DFT results

We ran DFT (PBEsol) on the (010) facet of InGaAl₂S₆ (indium gallium aluminum sulfide) (Cm, monoclinic) (film thickness 3.7 Å) and found that its surface energy is 0.46 J/m2.

When the (10-10) surface of MgCdZnTe3 (P63mc) (11.6 Å film) is calculated with DFT (PBEsol), the electron affinity is 3.77 eV.

We ran PBE0@PBE on the (110) surface of cubic BAs (F-43m) (16.9 Å film) and found that its calculated band gap is 1.68 eV. Measurements on BAs (cubic, F-43m) find a band gap of 2.1 eV (single crystal, (110) face, approximate, interior of cleaved surface, p-type, possible tip-induced band bending, scanning tunnelling spectroscopy).

We ran PW91 on Cs₂CdHgCl₆ (cesium cadmium mercury chloride) (Fm3̄m, cubic) and found that its electron effective mass is 0.18 m_e.

When HfGeTi₂O₈ (I4̄m2, tetragonal) is calculated with SevenNet-l3i5 (machine-learned potential), the formation energy is -2.55 eV/atom.

We ran HSE06@PBE on ordered In₀.₅Ga₀.₅N (R3m, rhombohedral) and found that its calculated band gap is 1.16 eV. Experiment gives In0.5Ga0.5N (alloy, wurtzite, P63mc) a band gap of 1.75 eV (film, 295 K, optical absorption).

When a neutral V_Sn center in GeSiCSn (P3m1, trigonal) (supercell of 36 atoms) is calculated with DFT (PBE), the mean outward shift of the defect site's first shell of neighbours is 0.346 Å and the largest shift of a host atom is 0.450 Å.

When a neutral V_Nb center in TaNb₂N₃ (tantalum niobium nitride) (P6̄m2, hexagonal) (supercell of 24 atoms) is calculated with DFT (PBE), the density of states within about 0.4 eV of the Fermi level is 0.306 states/eV per atom.

When the (010) facet of CoPtSi₂ (cobalt platinum silicide) (Pmc2₁, orthorhombic) (film thickness 5.9 Å) is calculated with DFT-LDA, the work function is 4.87 eV.

When the (11-20) surface of millerite (NiS) (R3m) (18.8 Å film) is calculated with DFT (PBEsol), the density of states within about 0.2 eV of the Fermi level is 0.439 states/eV per atom.

We ran DFT (PBEsol) on Mg substituting for Al (site 1 of 7) in Al7P2As5 (R3m) (1 in 21) (remark: doubtful: it includes the strain energy of another functional's geometry) and found that its substitution energy is 0.87 eV.

We ran SevenNet-l3i5+D3(BJ) (machine-learned potential) on a neutral Al interstitial in GaAlN2 (Cm) (36-atom cell, from the pure elements) and found that its formation energy is 6.12 eV.

We ran DFT (PBE) on the (100) surface of HfZrTi2O8 (I-4m2) (3.4 Å film) and found that its electron affinity is 3.75 eV.

We ran DFT (PBE) on the (010) surface of TiAlAs (Fdd2) (6.7 Å film) and found that its mean distance to the nearest neighbour is 2.621 Å, its distance between the film's outermost nuclei is 4.952 Å and its shortest distance between two atoms is 2.537 Å.

When the (001) facet of ε-iron monosilicide (film thickness 20.0 Å) is calculated with PET-OMat-S (machine-learned potential), the surface energy is 2.22 J/m2.

We ran DFT-LDA on ordered SnS₁.₅Se₀.₅ (R3̄m, rhombohedral) and found that its shear modulus (Hill average) is 26.99 GPa, its Young's modulus (Hill average) is 66.94 GPa, its elastic constant C11 is 79.34 GPa, its elastic constant C12 is 23.79 GPa, its elastic constant C13 is 21.99 GPa and its elastic constant C33 is 93.04 GPa.

We ran DFT (r2SCAN) on Zn substituting for Al in Cu3Al (P21/m) (12.5% Zn) and found that its lattice constant a is 4.318 Å, its lattice constant b is 2.682 Å, its lattice constant c is 8.776 Å, its mean distance from the doped site to its 12 nearest neighbours is 2.610 Å and its change in volume per atom is -0.335 %.

When a neutral Mg_Li center in LiMgH₃ (lithium magnesium hydride) (R3c, rhombohedral) (supercell of 70 atoms) is calculated with hybrid DFT (HSE06), the calculated widest gap near the Fermi level is 4.565 eV, the calculated gap between filled and empty levels is 0.000 eV, the net spin moment of the cell is 1 μB and the largest spin moment on one atom is 0.018 μB.

When a neutral H interstitial in MgZnO2 (Amm2) (under -0.5% of biaxial strain in the (10-10) plane, 32-atom cell, from the pure elements) is calculated with DFT (PBEsol), the formation energy is 1.82 eV.

We ran SCAN on a neutral V_Nb center in Cu₃NbSe₂S₂ (Cmm2, orthorhombic) (32-atom simulation cell, with respect to the elemental phases) (remark: doubtful: it includes the strain energy of another functional's geometry) and found that its formation energy is 5.64 eV.

When the (110) facet of tetragonal lithium indium oxide (film thickness 6.1 Å) is calculated with SevenNet-l3i5 (machine-learned potential), the surface energy is 1.25 J/m2.

We ran rSCAN on the (010) facet of TiTaSi₄ (titanium tantalum silicide) (P2₁/m, monoclinic) (film thickness 7.2 Å) and found that its calculated band gap is 0.00 eV.

When the (001) facet of Pd₄Se (palladium selenide) (P4̄2₁c, tetragonal) (film thickness 11.3 Å) is calculated with DFT (PBEsol), the work function is 4.81 eV.

We ran DFT (PBE) on the (010) facet of Zr₃WRu₂Si₃ (zirconium tungsten ruthenium silicide) (Amm2, orthorhombic) (film thickness 17.8 Å) and found that its work function is 3.92 eV.

We ran DFT (PBEsol) on a S_Sb center in K₅CuSb₂ (potassium copper antimonide) (R3̄m, rhombohedral) (ε_biaxial = +1.2%, strain plane (0001) in the ordered-cell basis, doping level 1/8) (remark: doubtful) and found that its substitution energy is -0.49 eV.

When an In_Ge center in Cd₃GeS₄ (R3m, rhombohedral) (1-in-4 replacement) is calculated with DFT (PBE), the density of states within about 0.4 eV of the Fermi level is 0.086 states/eV per atom.

When InBP₂ (R3m, rhombohedral) is calculated with DFT (r2SCAN), the density of states within about 0.4 eV of the Fermi level is 0.044 states/eV per atom.

We ran rVV10 on a Ga_Ge center in MgGe₂Br₆ (P3̄m1, trigonal) (1-in-8 replacement) and found that its substitution energy is 0.23 eV.

We ran AM05 on Pd₆Si₂Ge (P6̄, hexagonal) and found that its volume is 14.1 Å³/atom.

We ran CHGNet 0.3.0 (machine-learned potential) on the (110) facet of intermetallic Hf₂VRh (P4/mmm, tetragonal) (film thickness 4.5 Å) and found that its surface energy is 1.26 J/m2.

We ran optB88-vdW on a (110) film of strontium sulfide (around 8 angstroms thick, outermost strontium swapped out for tin) and found that its electron affinity is 4.35 eV.

We ran hybrid DFT (HSE06) on an O_N center (next to 2 Ge and 1 Si) in ordered Ge₂.₅Si₀.₅N₄ (I4̄, tetragonal) (x_O = 6.25%) and found that its calculated widest gap near the Fermi level is 1.435 eV, its calculated gap between filled and empty levels is 1.011 eV, its net spin moment of the cell is 0.981 μB and its largest spin moment on one atom is 0.352 μB.